DFT results

Compound & Symmetry & System & Theory & Remark & Result & experiment \\
\hline
Ni7V & No. 187 & using the HfNi7 cell parameters & DFT-PBEsol & doubtful: the average over energy may be far from the value at the Fermi level itself, and can even change the other way & DOS near EF (about ±0.2 eV) 1.605 states/eV per atom & - \\
Ga2Co2Se5 & No. 164 & - & BEEF-vdW & - & DOS near EF (about ±0.2 eV) 0.245 states/eV per atom; degree of spin polarisation around EF 81.42 %; largest atomic spin magnetic moment 1.049 Bohr magnetons & - \\
D03 SnNi3 & - & - & HSEsol & - & DOS near EF (about ±0.2 eV) 0.430 states/eV per atom; ⟨vF⟩ 7.713 10⁵ m/s & - \\
InAuSr2 & No. 38 & - & r2SCAN+SOC & - & DOS near EF (about ±0.2 eV) 0.748 states/eV per atom; ⟨vF⟩ 3.995 10⁵ m/s & - \\
Au3Ag5 & No. 38 & - & DFT-PBEsol & - & DOS near EF (about ±0.2 eV) 0.297 states/eV per atom & - \\
Al4GaY2Si & No. 38 & -1.5% biaxial strain parallel to (001) & OFR2 & - & DOS near EF (about ±0.2 eV) 0.218 states/eV per atom & - \\
MoRh8 & I4/mmm & -2% biaxial strain in the (001) plane & DFT-PBEsol & - & DOS near EF (about ±0.2 eV) 1.004 states/eV per atom; strain energy per atom 17.55 meV/atom; average of the two in-plane principal stresses (tension taken as positive) -10.27 GPa & - \\
Cd2Zr5C3 & No. 166 & - & DFT-PBEsol & - & DOS near EF (about ±0.2 eV) 0.490 states/eV per atom & - \\
NbKSe3 & No. 221 & - & DFT-r2SCAN & - & DOS near EF (about ±0.2 eV) 0.451 states/eV per atom & - \\
AlB2-type chromium diboride & - & - & DFT-PBEsol & - & DOS near EF (about ±0.2 eV) 0.865 states/eV per atom; ⟨vF⟩ 2.686 10⁵ m/s; degree of spin polarisation around EF 56.85 %; largest atomic spin magnetic moment 0.556 Bohr magnetons; MCA energy (positive for easy-axis anisotropy) 0.019 meV/atom; E_MCA/V (easy axis positive) 0.416 MJ/m³ & ordered moment = 0.5 μB (hexagonal C32 (AlB2-type), single crystal, for Cr, neutron scattering) \\
platinum diselenide & No. 194 & - & vdW-DF2 & - & DOS near EF (about ±0.2 eV) 0.604 states/eV per atom & - \\
GaAl2WHf2 & No. 12 & [001], [010] shear strain component = +2.25% & MS-B86bl & - & DOS near EF (about ±0.2 eV) 0.607 states/eV per atom & - \\
AlRu5Mo4 & No. 123 & [100], [001] shear strain component = +1.5% & DFT-r2SCAN & - & DOS near EF (about ±0.2 eV) 0.922 states/eV per atom; strain energy per atom 1.503 meV/atom; shear stress component 2.249 GPa & - \\
Cu3AgPd & No. 15 & - & DFT-HSE06 & - & DOS near EF (about ±0.2 eV) 0.227 states/eV per atom & - \\
Cu3AgMo2Al2 & No. 99 & - & DFT-r2SCAN & - & DOS near EF (about ±0.2 eV) 0.411 states/eV per atom & - \\
Hf5Mn4Co & P4/mmm & - & DFT-PBEsol & - & DOS near EF (about ±0.2 eV) 1.000 states/eV per atom; degree of spin polarisation around EF -46.99 %; largest atomic spin magnetic moment 0.884 Bohr magnetons & - \\
NbTa3N5 & No. 8 & - & vdW-DF-cx & - & DOS near EF (about ±0.2 eV) 0.185 states/eV per atom & - \\
LaZnAl2Sn & I4mm & - & HSE03 & - & DOS near EF (about ±0.2 eV) 0.457 states/eV per atom & - \\
HgPbS2 & No. 123 & - & DFT-HSE06 & - & DOS near EF (about ±0.2 eV) 0.228 states/eV per atom & - \\
AlNiLa2O6 & No. 148 & - & DFT-PBEsol & - & DOS near EF (about ±0.2 eV) 0.295 states/eV per atom; degree of spin polarisation around EF 99.34 %; largest atomic spin magnetic moment 0.775 Bohr magnetons & - \\
ScB2C & No. 51 & - & DFT-r2SCAN & - & DOS near EF (about ±0.2 eV) 0.250 states/eV per atom & - \\
BiAlTe & No. 36 & - & OFR2 & - & DOS near EF (about ±0.2 eV) 0.217 states/eV per atom & - \\
Ga3Nb2 & No. 63 & - & DFT-PBEsol & - & DOS near EF (about ±0.2 eV) 0.459 states/eV per atom & - \\
PtZn7Ni & Fmm2 & on the lattice of PtZn7Ag & DFT-r2SCAN & - & DOS near EF (about ±0.2 eV) 0.318 states/eV per atom; Hill shear modulus 26.17 GPa; VRH-averaged elastic modulus E 71.17 GPa; Poisson's ratio from the Hill-averaged bulk and shear moduli 0.360; vL (polycrystal) 3.618 km/s; speed of sound (shear waves, polycrystal) 1.693 km/s & - \\
PdNiBaP4 & No. 119 & - & rev-vdW-DF2 & - & DOS near EF (about ±0.2 eV) 0.378 states/eV per atom & - \\
Al2Ga3N4P & No. 160 & - & LAK & - & DOS near EF (about ±0.2 eV) 0.042 states/eV per atom & - \\
barium digermanide & No. 164 & using the BaSi2 cell parameters & DFT-r2SCAN & - & DOS near EF (about ±0.2 eV) 0.110 states/eV per atom & - \\
PbSc4Te3 & No. 221 & - & GAM & - & DOS near EF (about ±0.2 eV) 0.575 states/eV per atom; Hill shear modulus 23.11 GPa; VRH-averaged elastic modulus E 60.61 GPa; c11 123.7 GPa; c12 18.37 GPa; c44 12.32 GPa & - \\
Mo2TaCN2 & No. 156 & - & DFT (LDA) & - & DOS near EF (about ±0.2 eV) 0.346 states/eV per atom & - \\
UAl3 & Pm-3m & - & DFT-PBEsol & not the ground state & DOS near EF (about ±0.2 eV) 1.435 states/eV per atom; degree of spin polarisation around EF 47.58 %; largest atomic spin magnetic moment 1.754 Bohr magnetons & - \\
AlCuAgMn & No. 216 & -1% biaxial strain parallel to (001) & mBEEF & - & DOS near EF (about ±0.2 eV) 0.343 states/eV per atom; ⟨vF⟩ 8.050 10⁵ m/s; degree of spin polarisation around EF -24.77 %; largest atomic spin magnetic moment 3.966 Bohr magnetons & - \\
V3Te4 & No. 12 & - & BEEF-vdW & - & DOS near EF (about ±0.2 eV) 0.701 states/eV per atom; degree of spin polarisation around EF 19.20 %; largest atomic spin magnetic moment 1.809 Bohr magnetons & - \\